LiMo₃S₆ in No. 164 by LAK (remark: doubtful: it includes the strain energy of another functional's geometry) → formation energy -0.71 eV per atom
CoNiCuAl in No. 119 by SevenNet-l3i5 (machine-learned potential) → bulk modulus 196 GPa
InB₂N₃ in No. 42 by LDA (remark: doubtful) → hole mass (harmonic mean over directions) 1.028 m_e
TiHf₂NbO₈ in No. 12 by PBE → largest spin moment on one atom 0.412 μB
rutile SnO2 in P42/mnm, +1.2% biaxial strain in the (110) plane by PET-MAD-S 1.6 (machine-learned potential) → volume 12.3 Å³ per atom [measured: unstrained SnO2 (P42/mnm): volume = 11.91 Å³/atom (diffraction)]
Sn2Pt2S7Se in Cm, -1.5% uniaxial strain along [100] by optB88-vdW → theoretical band gap 0.93 eV
FeCu₃ in No. 123, (001) biaxial strain, ε = -1.2% by PBEsol → strain normal to the (001) plane 1.597 %
Au₄AsF in No. 215 by PBEsol (remark: doubtful: the cell is unstable against strain in DFT) → elastic constant C11 57.68 GPa, elastic constant C12 64.97 GPa, elastic constant C44 -11.69 GPa
SnSc₂Te₄, sheet by PBEsol (remark: without LO-TO splitting) → highest zone-center phonon frequency 238 cm⁻¹
SnGe₆Si in No. 8, (001) biaxial strain, ε = -1.5% by PET-OMAD-S (machine-learned potential) → energy relative to the unstrained cell 3.966 meV/atom, mean in-plane stress, positive in tension -1.811 GPa
In₂GaAlO₆ in No. 8, (001) biaxial strain, ε = +1% by PBE → volume 12.4 Å³ per atom
BaBr2 in Fm-3m, on the lattice of BaCl2 by PBE → shear modulus (Hill average) 11.11 GPa, Young's modulus (Hill average) 30.89 GPa, elastic constant C11 70.22 GPa, elastic constant C12 34.70 GPa, elastic constant C44 8.04 GPa